Simulation summary

According to r²SCAN, Na₆BiTeF (space group Cmcm) has a cell volume per atom of 24.0 Å³ per atom.
According to r2SCAN+rVV10, Li₂GeSeS₂ (space group Cmc2₁) has a cell volume per atom of 21.2 Å³ per atom.
According to r²SCAN, KCO₃ (space group P2₁/c) has a cell volume per atom of 15.8 Å³ per atom. Experimentally, KCO3 (P21/c) has a volume of 15.44 Å³/atom (diffraction).
At the r²SCAN level, LiMgIn₂ (space group I4/mmm) shows a cell volume per atom of 21.4 Å³ per atom.
According to GGA-PBE, NiPdSb (space group P4/nmm) has a cell volume per atom of 16.7 Å³ per atom.
According to HSE, AlPO₄ (space group Cmmm) has a cell volume per atom of 8.0 Å³ per atom. Experimentally, AlPO4 (P3221) has a volume of 12.88 Å³/atom (298 K, diffraction).
At the r²SCAN level, Li₆TlPo (space group R3̄m) shows a cell volume per atom of 19.4 Å³ per atom.
According to r²SCAN, BiW2O6 (space group P4/mmm) has a cell volume per atom of 13.3 Å³ per atom.
At the r²SCAN level, Na₂TiTeO₆ (space group R3) shows a cell volume per atom of 12.4 Å³ per atom.
At the HSE06+D3 level, elpasolite K₂NaScF₆ shows a cell volume per atom of 14.8 Å³ per atom. Experimentally, it has a volume of 15.20 Å³/atom (diffraction).
According to r2SCAN+rVV10, RbNb₃O₈ (space group Cmcm) has a cell volume per atom of 15.4 Å³ per atom.
According to r²SCAN, Pt₂BeSi (space group Fm3̄m) has a cell volume per atom of 12.8 Å³ per atom.